## trigermanium tetranitride, film with its surfaces parallel to the (0001) planes, about 8 Å thick
RPBE results
ionization energy: 5.6 eV

## Ga5P2As2Sb (space group Imm2), (100) surface, 8.0 Å film
PBEsol results
ionization energy: 4.7 eV

## wurtzite BP (space group P63mc), (11-20) surface, 6.3 Å film
HSEsol results
ionization energy: 6.2 eV

## GeSiO4 (space group P21), (100) surface, 4.3 Å film
MS2 results
ionization energy: 8.5 eV

## InAl2P3 (space group Imm2, No. 44), (010)-oriented surface, 5.9 Å film
HSE06 results
ionization energy: 6.0 eV

## molybdomenite (lead(II) selenite), (001)-oriented surface, 6.4 Å film
PBEsol results
ionization energy: 5.9 eV

## YNbO4 (space group P2/c), (001) surface, 5.3 Å film
PBE results
ionization energy: 7.4 eV

## orthorhombic LaScO3 (space group Pnma), (100) surface, 11.5 Å film
PBEsol results
ionization energy: 5.6 eV

## beta-diantimony trioxide, (001)-oriented surface, 5.4 Å film
PBE results
ionization energy: 5.7 eV

## Cd3S2Se (space group Imm2, No. 44), (010)-oriented surface, 18.8 Å film
optB86b-vdW results
ionization energy: 5.9 eV

## CdGePAs (space group R3m, No. 160), (11-20)-oriented surface, 10.2 Å film
PBEsol results
ionization energy: 4.9 eV

## hafnium titanate (space group P-421m, No. 113), (100)-oriented surface, 4.7 Å film
PBEsol results
ionization energy: 7.8 eV

## Al3NPAs (space group P3m1, No. 156), (11-20)-oriented surface, 5.5 Å film
PBE results
ionization energy: 5.1 eV

## Ga2SeS (space group P3m1), sheet, 3 layers
optB88-vdW results
remark: doubtful
ionization energy: 5.4 eV

## InGaAl2P4 (space group Cm, No. 8), (010)-oriented surface, 7.9 Å film
HSE06@PBE results
ionization energy: 6.0 eV

## indium(II) sulfide (space group C2/m, No. 12), free-standing 2D crystal, 1 layer
r2SCAN+D4 results
ionization energy: 6.0 eV

## orthorhombic arsenic, free-standing 2D crystal, 5 layers
optB88-vdW results
ionization energy: 4.6 eV

## AlBN2, film with its surfaces parallel to the (11-20) planes, about 7 Å thick (on the ordered crystal's own axes), with In for the outermost Al
optB88-vdW results
ionization energy: 4.4 eV

## HgGeSb2 (space group R3m, No. 160), (11-20)-oriented surface, 4.5 Å film
LDA results
ionization energy: 5.0 eV

## cadmium dichloride (space group R-3m, No. 166), free-standing 2D crystal, 1 layer
HSE06@PBE results
ionization energy: 8.9 eV

## wurtzite beryllium selenide, (11-20)-oriented surface, 14.6 Å film
rSCAN results
ionization energy: 6.3 eV

## Ga2AlP3 (space group Imm2, No. 44), (010)-oriented surface, 5.8 Å film
LDA results
ionization energy: 5.7 eV

## Ge2SSe (space group P21/m, No. 11), free-standing 2D crystal, 2 layers
LDA results
ionization energy: 5.0 eV
experiment: Ge2SSe (alloy, Pnma): ionisation energy 5.6 eV (XPS)

## cerium(IV) oxide (space group I41/amd, No. 141), (001)-oriented surface, 5.9 Å film
PBE results
ionization energy: 4.8 eV
experiment: CeO2 (Fm-3m): ionisation energy 7.6 eV (film, (100) face, photoelectron spectroscopy)